First-principles data

In experiments on unstrained BP (sphalerite, F-43m), the hole mobility is 70 cm²/(V s) (300 K, low-temperature form). In experiments on unstrained BP (zincblende, F-43m), the electron mobility is 40 cm²/(V s) (300 K, approximate). When zinc-blende BP (F-43m) ((001) biaxial strain, ε = +3%) is calculated with PBEsol on HSE06 bands+SOC, the spherically averaged electron mobility μ_n (300 K) is 2120 cm2/V·s, the average in-plane electron mobility at 300 K (strain plane) is 2962 cm2/V·s, the electron mobility μ_e normal to the strain plane at 300 K is 436.3 cm2/V·s, the orientation-averaged mobility of holes at 300 K is 7629 cm2/V·s, the μ_p (∥ strained plane, avg., 300 K) is 8412 cm2/V·s and the 300 K hole mobility in the direction normal to the strained plane is 6063 cm2/V·s.

We ran PBEsol on HSE06 bands+SOC on AlBP2 (P-4m2) (+1% uniaxial strain along [100]) (remark: doubtful) and found that its spherically averaged electron mobility μ_n (300 K) is 232.2 cm2/V·s, its longitudinal electron mobility (parallel to stress, 300 K) is 248.0 cm2/V·s, its electron mobility μ_e at 300 K averaged over directions normal to the stress axis is 224.2 cm2/V·s, its orientation-averaged mobility of holes at 300 K is 467.4 cm2/V·s, its 300 K mobility of holes in the loading direction is 59.82 cm2/V·s and its average μ_h normal to the stress axis at 300 K is 671.2 cm2/V·s.

We ran PBEsol on HSE06 bands+SOC on B2AsSb (R3m) (-0.75% uniaxial strain along [0001]) and found that its spherically averaged electron mobility μ_n (300 K) is 628.7 cm2/V·s, its longitudinal electron mobility (parallel to stress, 300 K) is 581.8 cm2/V·s, its electron mobility μ_e at 300 K averaged over directions normal to the stress axis is 652.1 cm2/V·s, its orientation-averaged mobility of holes at 300 K is 2917 cm2/V·s, its 300 K mobility of holes in the loading direction is 1189 cm2/V·s and its average μ_h normal to the stress axis at 300 K is 3782 cm2/V·s.

We ran PBEsol on HSE06 bands+SOC on rock-salt BaTe (Fm-3m) ((001) biaxial strain, ε = -1%) and found that its spherically averaged electron mobility μ_n (300 K) is 60.21 cm2/V·s, its average in-plane electron mobility at 300 K (strain plane) is 61.09 cm2/V·s, its electron mobility μ_e normal to the strain plane at 300 K is 58.45 cm2/V·s, its orientation-averaged mobility of holes at 300 K is 43.80 cm2/V·s, its μ_p (∥ strained plane, avg., 300 K) is 49.17 cm2/V·s and its 300 K hole mobility in the direction normal to the strained plane is 33.05 cm2/V·s.

In the lab, CdTe (F-43m) shows an electron mobility of 1050 cm²/(V s) (300 K, undoped). In the lab, unstrained CdTe (zincblende, F-43m) shows a hole mobility of 104 cm²/(V s). We ran PBEsol on HSE06 bands+SOC on zinc-blende CdTe (F-43m) ((001) biaxial strain, ε = +2%) and found that its spherically averaged electron mobility μ_n (300 K) is 1291 cm2/V·s, its average in-plane electron mobility at 300 K (strain plane) is 1285 cm2/V·s, its electron mobility μ_e normal to the strain plane at 300 K is 1303 cm2/V·s, its orientation-averaged mobility of holes at 300 K is 139.0 cm2/V·s, its μ_p (∥ strained plane, avg., 300 K) is 115.4 cm2/V·s and its 300 K hole mobility in the direction normal to the strained plane is 186.3 cm2/V·s.

When T2-Al2MgC2 is calculated with PBEsol on HSE06 bands+SOC, the spherically averaged electron mobility μ_n (300 K) is 222.2 cm2/V·s, the electron mobility perpendicular to the c axis at 300 K is 230.3 cm2/V·s, the c-axis electron mobility at 300 K is 205.9 cm2/V·s, the longitudinal electron mobility (parallel to stress, 300 K) is 230.3 cm2/V·s, the electron mobility μ_e at 300 K averaged over directions normal to the stress axis is 218.1 cm2/V·s and the orientation-averaged mobility of holes at 300 K is 55.19 cm2/V·s.

As measured, Al0.5Ga0.5N (alloy, P63mc) has an electron mobility of 33.6 cm²/(V s) (film, doped, 1.4e+18 carriers per cm³, 295 K, Hall mobility, van der Pauw Hall effect) and an electron mobility of 74 cm²/(V s) (film, 4.4e+18 carriers per cm³, n-type, Si-In co-doped). As measured, Al0.5Ga0.5N (alloy, wurtzite, P63mc) has a hole mobility of 2.7 cm²/(V s) (film, 2.2e+17 carriers per cm³, p-type, Mg-doped, on AlN/sapphire template). We ran PBEsol on HSE06 bands+SOC on CuAu-ordered AlGaN2 and found that its spherically averaged electron mobility μ_n (300 K) is 991.4 cm2/V·s, its electron mobility perpendicular to the c axis at 300 K is 1056 cm2/V·s, its c-axis electron mobility at 300 K is 862.5 cm2/V·s, its orientation-averaged mobility of holes at 300 K is 63.74 cm2/V·s, its hole mobility perpendicular to the c axis at 300 K is 67.60 cm2/V·s and its hole drift mobility μ_p (∥ c, T = 300 K) is 56.03 cm2/V·s.

When ZnSiN2 (R3m) ((0001) biaxial strain, ε = -1.5%) is calculated with PBEsol on HSE06 bands+SOC, the spherically averaged electron mobility μ_n (300 K) is 472.1 cm2/V·s, the average in-plane electron mobility at 300 K (strain plane) is 533.3 cm2/V·s, the electron mobility μ_e normal to the strain plane at 300 K is 349.8 cm2/V·s, the orientation-averaged mobility of holes at 300 K is 43.86 cm2/V·s, the μ_p (∥ strained plane, avg., 300 K) is 61.29 cm2/V·s and the 300 K hole mobility in the direction normal to the strained plane is 8.994 cm2/V·s.

When unstrained ZnSe (F-43m) is measured, the electron mobility is 0.054 m²/(V s), or 540 cm²/(V s) (300 K, Hall mobility, highest value) and the hole mobility is 28 cm²/(V s) (298 K). We ran PBEsol on HSE06 bands+SOC on zinc-blende ZnSe (F-43m) ((001) biaxial strain, ε = +1%) and found that its spherically averaged electron mobility μ_n (300 K) is 783.2 cm2/V·s, its average in-plane electron mobility at 300 K (strain plane) is 785.4 cm2/V·s, its electron mobility μ_e normal to the strain plane at 300 K is 778.8 cm2/V·s, its orientation-averaged mobility of holes at 300 K is 83.26 cm2/V·s, its μ_p (∥ strained plane, avg., 300 K) is 74.27 cm2/V·s and its 300 K hole mobility in the direction normal to the strained plane is 101.2 cm2/V·s.

When AlBN2 (Pm) (+3.6% shear strain between [010] and [100]) is calculated with PBEsol on HSE06 bands+SOC, the spherically averaged electron mobility μ_n (300 K) is 141.3 cm2/V·s.

When InScN2 (R-3m) is calculated with PBEsol on HSE06 bands+SOC (remark: doubtful), the spherically averaged electron mobility μ_n (300 K) is 111.8 cm2/V·s, the electron mobility perpendicular to the c axis at 300 K is 107.6 cm2/V·s, the c-axis electron mobility at 300 K is 120.0 cm2/V·s, the average in-plane electron mobility at 300 K (strain plane) is 113.8 cm2/V·s, the electron mobility μ_e normal to the strain plane at 300 K is 107.6 cm2/V·s and the orientation-averaged mobility of holes at 300 K is 143.1 cm2/V·s.

When O3-RhNaO2 (R-3m) ((0001) biaxial strain, ε = +2%) is calculated with PBEsol on HSE06 bands+SOC, the spherically averaged electron mobility μ_n (300 K) is 38.60 cm2/V·s, the average in-plane electron mobility at 300 K (strain plane) is 43.98 cm2/V·s and the electron mobility μ_e normal to the strain plane at 300 K is 27.85 cm2/V·s.

We ran PBEsol on HSE06 bands+SOC on Zn2SSe (P3m1) ((0001) biaxial strain, ε = -0.5%) and found that its spherically averaged electron mobility μ_n (300 K) is 504.5 cm2/V·s, its average in-plane electron mobility at 300 K (strain plane) is 496.5 cm2/V·s, its electron mobility μ_e normal to the strain plane at 300 K is 520.5 cm2/V·s, its orientation-averaged mobility of holes at 300 K is 82.00 cm2/V·s, its μ_p (∥ strained plane, avg., 300 K) is 108.8 cm2/V·s and its 300 K hole mobility in the direction normal to the strained plane is 28.48 cm2/V·s.

We ran PBEsol on HSE06 bands+SOC on Al2ScInN4 (R-3m) and found that its spherically averaged electron mobility μ_n (300 K) is 212.0 cm2/V·s, its electron mobility perpendicular to the c axis at 300 K is 227.6 cm2/V·s, its c-axis electron mobility at 300 K is 180.7 cm2/V·s, its orientation-averaged mobility of holes at 300 K is 99.24 cm2/V·s, its hole mobility perpendicular to the c axis at 300 K is 48.31 cm2/V·s and its hole drift mobility μ_p (∥ c, T = 300 K) is 201.1 cm2/V·s.

Measurements on ZnO (P63mc) find an electron mobility of 200 cm²/(V s) (wurtzite, bulk), an electron mobility of 150 cm²/(V s) (in the basal plane) and an electron mobility of 167 cm²/(V s) (along c). We ran PBEsol on HSE06 bands+SOC on zincite (ZnO) and found that its spherically averaged electron mobility μ_n (300 K) is 313.3 cm2/V·s, its electron mobility perpendicular to the c axis at 300 K is 337.6 cm2/V·s, its c-axis electron mobility at 300 K is 264.7 cm2/V·s, its average in-plane electron mobility at 300 K (strain plane) is 337.6 cm2/V·s and its electron mobility μ_e normal to the strain plane at 300 K is 264.7 cm2/V·s.

In the lab, BN (cubic, F-43m) shows a hole mobility of 500 cm²/(V s) (5e+18 carriers per cm³, Hall mobility, p-type). In the lab, unstrained BN (F-43m) shows an electron mobility of 825 cm²/(V s) (295 K, Hall mobility, Hall effect). When BN (F-43m) ((001) biaxial strain, ε = -2%) is calculated with PBEsol on HSE06 bands+SOC, the spherically averaged electron mobility μ_n (300 K) is 1496 cm2/V·s, the average in-plane electron mobility at 300 K (strain plane) is 1276 cm2/V·s, the electron mobility μ_e normal to the strain plane at 300 K is 1935 cm2/V·s, the orientation-averaged mobility of holes at 300 K is 642.0 cm2/V·s, the μ_p (∥ strained plane, avg., 300 K) is 598.6 cm2/V·s and the 300 K hole mobility in the direction normal to the strained plane is 728.7 cm2/V·s.

In the lab, AlP (F-43m) at ambient pressure shows an electron mobility of 80 cm²/(V s) (295 K, Hall mobility). When zinc-blende AlP (F-43m) (at 1.5 GPa) is calculated with PBEsol on HSE06 bands+SOC, the spherically averaged electron mobility μ_n (300 K) is 551.9 cm2/V·s and the orientation-averaged mobility of holes at 300 K is 97.99 cm2/V·s.

When ZnBeS2 (P3m1) ((0001) biaxial strain, ε = +3%) is calculated with PBEsol on HSE06 bands+SOC, the spherically averaged electron mobility μ_n (300 K) is 59.72 cm2/V·s, the average in-plane electron mobility at 300 K (strain plane) is 66.61 cm2/V·s, the electron mobility μ_e normal to the strain plane at 300 K is 45.96 cm2/V·s, the orientation-averaged mobility of holes at 300 K is 38.23 cm2/V·s, the μ_p (∥ strained plane, avg., 300 K) is 41.51 cm2/V·s and the 300 K hole mobility in the direction normal to the strained plane is 31.68 cm2/V·s.

When BeO (P42/mnm) (+2.25% shear strain between [100] and [001]) is calculated with PBEsol on HSE06 bands+SOC, the spherically averaged electron mobility μ_n (300 K) is 454.3 cm2/V·s.

We ran PBEsol on HSE06 bands+SOC on rhombohedral Al4C3 (R-3m) (-1% biaxial strain in the (0001) plane) and found that its spherically averaged electron mobility μ_n (300 K) is 310.9 cm2/V·s, its average in-plane electron mobility at 300 K (strain plane) is 367.4 cm2/V·s, its electron mobility μ_e normal to the strain plane at 300 K is 197.9 cm2/V·s, its orientation-averaged mobility of holes at 300 K is 23.15 cm2/V·s, its μ_p (∥ strained plane, avg., 300 K) is 29.59 cm2/V·s and its 300 K hole mobility in the direction normal to the strained plane is 10.27 cm2/V·s.

We ran PBEsol on HSE06 bands+SOC on AlAgS2 (P3m1) (+0.75% [0001] uniaxial strain) and found that its spherically averaged electron mobility μ_n (300 K) is 56.86 cm2/V·s, its longitudinal electron mobility (parallel to stress, 300 K) is 41.47 cm2/V·s, its electron mobility μ_e at 300 K averaged over directions normal to the stress axis is 64.56 cm2/V·s, its orientation-averaged mobility of holes at 300 K is 11.41 cm2/V·s, its 300 K mobility of holes in the loading direction is 9.076 cm2/V·s and its average μ_h normal to the stress axis at 300 K is 12.57 cm2/V·s.

When AlBAs2 (P-4m2) (-0.5% uniaxial strain along [100]) is calculated with PBEsol on HSE06 bands+SOC (remark: doubtful), the spherically averaged electron mobility μ_n (300 K) is 204.3 cm2/V·s, the longitudinal electron mobility (parallel to stress, 300 K) is 159.2 cm2/V·s, the orientation-averaged mobility of holes at 300 K is 813.7 cm2/V·s, the 300 K mobility of holes in the loading direction is 1208 cm2/V·s and the average μ_h normal to the stress axis at 300 K is 616.4 cm2/V·s.

When YSeH (P-6m2) (+0.8% [11-20] uniaxial strain) is calculated with PBEsol on HSE06 bands+SOC, the spherically averaged electron mobility μ_n (300 K) is 374.1 cm2/V·s, the longitudinal electron mobility (parallel to stress, 300 K) is 456.2 cm2/V·s, the electron mobility μ_e at 300 K averaged over directions normal to the stress axis is 333.0 cm2/V·s, the orientation-averaged mobility of holes at 300 K is 428.1 cm2/V·s, the 300 K mobility of holes in the loading direction is 557.4 cm2/V·s and the average μ_h normal to the stress axis at 300 K is 363.4 cm2/V·s.

When SrAlSiH (P3m1) is calculated with PBEsol on HSE06 bands+SOC (remark: doubtful), the spherically averaged electron mobility μ_n (300 K) is 153.7 cm2/V·s, the electron mobility perpendicular to the c axis at 300 K is 211.7 cm2/V·s, the c-axis electron mobility at 300 K is 37.64 cm2/V·s, the average in-plane electron mobility at 300 K (strain plane) is 211.7 cm2/V·s and the electron mobility μ_e normal to the strain plane at 300 K is 37.64 cm2/V·s.